Calculated properties

Formula, Symmetry, System, observed, Theory, Remark, Result
Al₂Fe₃Si, #164, (0001) in-plane biaxial strain of -1%, -, DFT (PBEsol), doubtful, E(ε) − E(0) 3.432 meV per atom
Fe₂Si, #189, -, -, MACE-MPA-0 (machine-learned potential), -, V/N 11.3 Å³ per atom
Ta8Nb2Pd, C2/m, -0.8% uniaxial strain along [010], -, DFT (PBEsol), -, V/N 17.2 Å³ per atom
Cd3Sn2SSe4, R3m, on the lattice of Cd3Zn2SSe4, -, HSE06 hybrid DFT, -, calculated Eg 0.36 eV
BaO₆PtRu, #163, -, -, PBEsol+DMFT, -, calculated Eg 0.00 eV
ordered Cd₀.₈Zn₀.₂S, #119, (001) in-plane biaxial strain of -0.8%, -, r2SCAN meta-GGA, -, median optical transition energy 6.309 eV; E(ε) − E(0) 0.636 meV per atom; average of the two in-plane principal stresses (tension taken as positive) -0.438 GPa
Ga4Al3SbAs6, R3m, -, -, HSE06 hybrid DFT, -, ΔEf -0.47 eV atom⁻¹
BrClGa₂O₂, #25, -, -, SCAN+rVV10, -, me* 0.32 mₑ
C₃NbSi₂, #156, at p = 9 GPa, -, MS2, -, density of electronic states g(E) within roughly 0.4 eV on either side of the Fermi level 0.216 states/eV per atom
C₈H₅ClN₄, #2, "+1% (001) biaxial strain, out-of-plane dimension fixed", -, DFT-LDA, "doubtful: a control may not isolate what it is meant to, or may not be quite as described", calculated Eg 2.46 eV
Mo2SSe3, Pmn21, -, -, PET-OMAD-S+D3(BJ) (machine-learned potential), -, ΔEf -0.79 eV atom⁻¹
Al₂GaMn, #194, ↑↑↓↓ spin order, -, MGGAC, -, net magnetization 0.00 Bohr magnetons per atom
BaCaP, P4/nmm, -, -, HSE06 hybrid DFT, -, frequency of the lowest Γ-point optical mode (negative values denote imaginary frequencies) 48.78 cm^-1
Zr4Ti4CuAg3, Cm, +3% biaxial strain in the (010) plane, -, r2SCAN meta-GGA, -, maximum first-shell bond length around zirconium 3.184 Å; strain along the (010) plane normal -3.494 %
CrRbSe₂, #166, ↑↑↓↓ spin order, -, AM05, -, largest local spin magnetic moment μ_spin 2.827 Bohr magnetons; energy relative to the ferromagnetically initialized state 65.73 meV per Cr atom
alpha-N, #205, -, -, r2SCAN+D3(BJ), "doubtful: the pseudopotential, basis or grid may have caused an error", V/N 19.7 Å³ per atom
Au₅Cu₄Pd, #65, -, -, DFT (PBEsol), -, density of electronic states g(E) within roughly 0.2 eV on either side of the Fermi level 0.280 states/eV per atom; modulus of rigidity (Hill average) 45.30 GPa; Young's modulus (Voigt–Reuss–Hill average) 125.1 GPa; Poisson's ratio (Voigt–Reuss–Hill average) 0.381; longitudinal acoustic velocity (polycrystalline average) 3.914 km s⁻¹; vt (polycrystal) 1.716 km s⁻¹
TaP, I41md, +1.6% uniaxial strain along [110], -, PET-OMAD-S (machine-learned potential), -, V/N 15.6 Å³ per atom
K₂Te₅, #12, -, -, PET-MAD-S 1.6 (machine-learned potential), -, ΔEf -0.67 eV atom⁻¹
AsN₂SeY₄, #10, -, -, DFT-LDA, -, calculated Eg 0.00 eV
AsBiSe₂Te, #166, -, -, rev-vdW-DF2, -, V/N 27.6 Å³ per atom
C₆H₂₈N₆S₆Si₂, #2, -, -, DFT (PBEsol), -, ΔEf -0.37 eV atom⁻¹
LuPO4, I41/a, -, LuPO4 (I41/amd): volume = 11.40 Å³/atom (diffraction), PET-OMat-S (machine-learned potential), -, V/N 10.5 Å³ per atom
ZrSeTe, P3m1, -2.4% biaxial strain in the (0001) plane, -, HSE06 hybrid DFT, -, calculated Eg 0.00 eV
CdU, #123, -, -, r2SCAN meta-GGA, -, V/N 21.6 Å³ per atom
Ag2SiS3, P21/c, "+3% biaxial strain in the (001) plane, other dimensions held", -, r2SCAN meta-GGA, -, direction-averaged hole mass mh (harmonic mean) 1.241 mₑ; E(ε) − E(0) 9.302 meV per atom; average of the two in-plane principal stresses (tension taken as positive) 1.336 GPa
Ag₄CuNiSn₂, #6, uniaxial [100] strain of +1%, -, r2SCAN meta-GGA, -, cell length a 5.291 Å; unit-cell parameter b 4.508 Å; unit-cell parameter c 5.762 Å; ρ 9.585 g/cc; average nearest-neighbor distance 2.683 Å; minimum first-shell coordination distance d_min of Cu 2.648 Å
Br₅CsSn₂, #140, uniaxial [110] strain of -1.5%, -, r2SCAN meta-GGA, -, mean ε_trans 0.380 %
IrNb₂O₈Ru, #44, (001) in-plane biaxial strain of +1.5%, -, MACE-MPA-0 (machine-learned potential), -, E(ε) − E(0) 4.507 meV per atom; average of the two in-plane principal stresses (tension taken as positive) 4.218 GPa
CrIr₆V, #123, -, -, SevenNet-l3i5 (machine-learned potential), -, frequency of the lowest Γ-point optical mode (negative values denote imaginary frequencies) 63.54 cm^-1
C9H8BrNO2, P-1, at 6 GPa, "C9H8BrNO2 (P-1) at ambient pressure: volume = 11.08 Å³/atom (296 K, diffraction)", HSE06+D3, -, V/N 8.3 Å³ per atom
AgRh₇, #225, (001) in-plane biaxial strain of -2.4%, -, HSE06 hybrid DFT, -, calculated Eg 0.00 eV